Simulation summary

| formula | symmetry | method | remark | volume [Å3/atom] | measured |
|---|---|---|---|---|---|
| Ba3Zr2S7 | P4_2/mnm | LAK | - | 27.7 | volume = 26.32 Å³/atom (153 K, diffraction) |
| HgCdSBr | Cmmm | r2SCAN-L | - | 28.1 | - |
| Na3Sn2ClF6 | R-3c | HSE06+D3 | - | 16.3 | - |
| NaB15 | Imma | r2SCAN+D4 | - | 7.8 | volume = 7.92 Å³/atom (diffraction) |
| KYbSiS4 | P2_1 | r2SCAN meta-GGA | - | 24.8 | volume = 24.10 Å³/atom (298 K, diffraction) |
| Fe7C3 | Pnma | GGA-PBE | - | 9.1 | volume = 9.31 Å³/atom (diffraction) |
| BaLa2In2S7 | Pbam | HSEsol | - | 23.9 | - |
| Bi2ZnB2O7 | Pba2 | BEEF-vdW | - | 12.7 | volume = 12.13 Å³/atom (293 K, diffraction) |
| vulcanite CuTe | Pmmn | BLYP | - | 52.1 | volume = 22.45 Å³/atom (diffraction) |
| CdI2-type CoI2 | - | revPBE+D3 | D3 may have made this false | 27.2 | - |
| clinopyroxene CaMgSi2O6 | - | HSE06 hybrid DFT | - | 11.1 | volume = 10.98 Å³/atom (diffraction) |
| monoclinic KClO3 | - | r2SCAN meta-GGA | - | 17.1 | volume = 17.05 Å³/atom (diffraction) |
| ReCl3 | R-3m | GGA-PBE | it relaxed far from the starting structure | 32.0 | volume = 26.13 Å³/atom (diffraction) |
| K4Nb2S11 | Pca2_1 | r2SCAN-L | - | 26.1 | volume = 25.87 Å³/atom (293 K, diffraction) |
| TbVO4 | I4_1/amd | revPBE | - | 14.1 | volume = 13.44 Å³/atom (diffraction) |
| C15 TaCo2 | Fd-3m | DFT-LDA | - | 11.9 | volume = 12.59 Å³/atom (diffraction) |